Simulation summary

Sr3Ge2O7 (I4/mmm) / DFT (r2SCAN) / volume per atom 12 Å^3/atom
TiScLaBaO$_6$ (R3, No. 146) / DFT (r2SCAN) / volume per atom 13 Å^3/atom
AlPtO$_4$ (I4$_1$md, No. 109) / DFT (r2SCAN) / volume per atom 10 Å^3/atom
K2NaSbSeS3 (Pnma) / r2SCAN+rVV10 / volume per atom 29 Å^3/atom
BeNiMg$_2$Ge$_2$ (P-4m2, No. 115) / DFT (r2SCAN) / volume per atom 15 Å^3/atom
CdHgAsBr (Pmc2$_1$, No. 26) / r2SCAN+rVV10 / volume per atom 31 Å^3/atom
AgCuSi (P6$_3$/mmc, No. 194) / DFT (r2SCAN) / volume per atom 15 Å^3/atom
Ag$_8$Ba (I4/m, No. 87) / DFT (r2SCAN) / volume per atom 23 Å^3/atom
IrCoSb$_5$As (C2/m, No. 12) / DFT (r2SCAN) / volume per atom 23 Å^3/atom
RaMoO4 (P21/c) / r2SCAN+U / volume per atom 16 Å^3/atom
BeGe$_2$Si$_3$As$_2$ (P-4m2, No. 115) / HSEsol / volume per atom 20 Å^3/atom
Cs2Rb2Ag2In5GaTe12 (C2/c) / DFT (r2SCAN) / volume per atom 40 Å^3/atom
SnZnNa$_2$Ge$_4$ (Cc, No. 9) / DFT (r2SCAN) / volume per atom 22 Å^3/atom
CaMg2(CO3)3 (Cc) / DFT (r2SCAN) / volume per atom 11 Å^3/atom
HfGeS$_3$ (Pnma, No. 62) / DFT (r2SCAN) / volume per atom 24 Å^3/atom
FeLaSi$_3$ (I4mm, No. 107) / DFT (r2SCAN) / volume per atom 17 Å^3/atom
Al$_2$MgSiP$_4$ (Cm, No. 8) / DFT (r2SCAN) / volume per atom 21 Å^3/atom
ordered LiIn$_{0.75}$Al$_{0.25}$Ge (P-43m, No. 215) / r2SCAN+rVV10 / volume per atom 20 Å^3/atom
orthorhombic calcium titanium trioxide (Pnma, No. 62) / r2SCANh / volume per atom 11 Å^3/atom; vs experiment: volume = 11.18 Å³/atom (diffraction)
In7AlO12 (P21/c), no spin / DFT (r2SCAN) / volume per atom 13 Å^3/atom
PdMgO$_3$ (R-3, No. 148) / r2SCAN+rVV10 / volume per atom 10 Å^3/atom
Ti$_3$PbO$_7$ (P2$_1$/m, No. 11) / hybrid DFT (HSE06) / volume per atom 12 Å^3/atom
Zr2S (P63/mmc) / DFT (r2SCAN) / volume per atom 20 Å^3/atom
ordered Ga$_{0.75}$Al$_{1.25}$O$_3$ (Cm, No. 8) / hybrid DFT (HSE06) / volume per atom 10 Å^3/atom